DFT results

When CuHf3N2 [P63/mmc] is calculated with r2SCAN, the shear modulus μ is 89 GPa and the tensile modulus is 232 GPa.
We ran r2SCAN on the (100) surface of BaAg4Ga2 [I4/mmm] (remark: perhaps lowered by a distortion) and found that its surface energy per unit area is 0.57 J/m².
When Sr5Ti5O13 [P-1] is calculated with r2SCAN, the shear modulus μ is 78 GPa and the tensile modulus is 198 GPa.
When NdScO3 [Pnma] is calculated with r2SCAN+rVV10, the volume is 12.9 Å³/atom. Measurements on it find a volume of 12.91 Å³/atom (diffraction).
When a fluorine interstitial in Si(CN2)2 [Pn-3m] is calculated with the study of a defect in HSE06 (with r2SCAN's lattice and size correction), the E_A − E_VBM of the defect (HSE06) is 1.27 eV and the ionisation energy of the defect's deepest level with respect to the nearer band edge (HSE06) is 1.27 eV.
We ran r2SCAN on a hydrogen interstitial in CuGe12Si16P3 [P1] (remark: may include the filling of a band) and found that its interstitial hydrogen binding energy is -0.60 eV.
When YbSi3 [I4/mmm] is calculated with r2SCAN, the volume is 17.0 Å³/atom. When YbSi3 (I4/mmm) is measured, the volume is 17.10 Å³/atom (293 K, diffraction).
We ran B3LYP on CdZn15Be16Se32 [I-4] and found that its calculated E_g (with SOC) is 3.51 eV, its volumetric mass density is 4.70 g/cm^3 and its decomposition energy (negative if stable) is 21 meV atom⁻¹.